Computed values

1. NbPtSi2 in P4/mmm: LDA atomic volume 14.2 Å³ per atom
2. Ag3Cu4Al3 in P3m1, +4.5% (0001) biaxial strain: r2SCAN a 2.927 Å, unit-cell edge length c 20.39 Å, density 7.228 g cm⁻³, average nearest-neighbour interatomic distance 2.600 Å, smallest first-neighbour distance of silver 2.715 Å, maximum first-shell bond length around silver 2.927 Å
3. eta-AuSn4 in Ccce, under biaxial strain of +1% in the (001) plane, other dimensions fixed: r2SCAN average nearest-neighbour interatomic distance 2.904 Å, smallest first-neighbour distance of tin 2.904 Å, maximum first-shell bond length around tin 3.096 Å
4. SiO2 in Ima2, -1.6% biaxial strain in the (001) plane: non-SCC DFTB (tight binding) atomic volume 16.2 Å³ per atom; vs observed: unstrained SiO2 (P3221): volume = 12.55 Å³/atom (diffraction)
5. Al5BP6 in Cm: r2SCAN mh* (harmonic average over directions) 0.353 m₀
6. Gd2Au2GaP in P-6m2: SevenNet-0 (machine-learned potential) elastic stiffness c44 21.55 GPa
7. GeBi2Sb2Te7 in P-3m1, uniaxial ε_[11-20] = +3%, ε⊥ = 0: HSE06@PBE (remark: doubtful: the step to a band edge, which was taken from another method's bands, may not hold here) calculated Eg (direct) 0.369 eV
8. TiReS2Se2 in Pm, +1% (001) biaxial strain: LDA density of states within about 0.4 eV of the Fermi energy 0.511 states/eV per atom
9. ordered AlP0.5As0.25Sb0.25 in Pmm2, uniaxial strain ε = +1.5% along [001]: SevenNet-0 (machine-learned potential) frequency of the lowest Γ-point optical mode (negative values denote imaginary frequencies) 73.22 1/cm
10. CsCuO2 in Cmcm: HSE06 calculated E_gap 2.95 eV
11. 24R-SiC in R3m: r2SCAN (remark: doubtful: it includes the strain energy of another functional's geometry) formation enthalpy -0.36 eV per atom; vs observed: SiC (3C, F-43m): formation enthalpy = -62.7 kJ/mol (298 K)
12. PtNiAl3 in P3m1, at a pressure of 12 GPa: CHGNet 0.3.0 (machine-learned potential) atomic volume 14.0 Å³ per atom
13. NaBiTeSe in P3m1, 50% unlike-species pairs, P3m1 ordering: PBE atomic volume 37.8 Å³ per atom
14. NiAs-type molybdenum mononitride, -0.5% (0001) biaxial strain: r2SCAN calculated E_gap 0.00 eV; vs observed: unstrained MoN (hexagonal, ordered, P63mc): band gap = 0 eV (a metal, no gap)
15. AgSbCl4 in P-1: PBE+D3 density of states within about 0.2 eV of the Fermi energy 0.597 states/eV per atom
16. SnSi2C3 in I-4m2, +1.2% biaxial strain in the (001) plane: SCAN calculated E_gap 1.51 eV
17. TiVZn6 in P4/mmm: PBE (remark: without LO-TO splitting) maximum zone-center phonon frequency (no LO-TO splitting) 259 1/cm
18. BC8 tin, uniaxial strain ε = +1% along [001]: rev-vdW-DF2 density of states within about 0.2 eV of the Fermi energy 0.318 states/eV per atom, strain energy per atom 0.475 meV per atom, σ (uniaxial, tension positive) 0.422 GPa
19. silver antimony sulfide (AgSbS2) in R3m: PBE0 calculated E_gap 1.65 eV; vs observed: AgSbS2 (miargyrite, monoclinic, Cc): band gap = 1.72 eV (powder, diffuse reflectance spectroscopy)
20. yttrium tantalate (YTaO4) in P-4m2: LDA formation enthalpy -3.44 eV per atom; vs observed: YTaO4 (M' monoclinic, P2/c): formation enthalpy = -2067 kJ/mol (powder, 298 K, oxide melt solution calorimetry with literature oxide enthalpies)
21. ordered Ga0.5Al0.5Sb in P3m1: r2SCAN frequency of the lowest Γ-point optical mode (negative values denote imaginary frequencies) 47.07 1/cm
22. Hf2Ta3C5 in R-3m: PBEsol formation enthalpy -0.82 eV per atom
23. CdZnSSe in P3m1, -1.5% biaxial strain in the (11-20) plane: LDA conduction-band effective mass 0.10 m₀
24. ordered Hf0.5Zr0.5O2 in I4_1/a: LAK calculated Eg (direct) 5.063 eV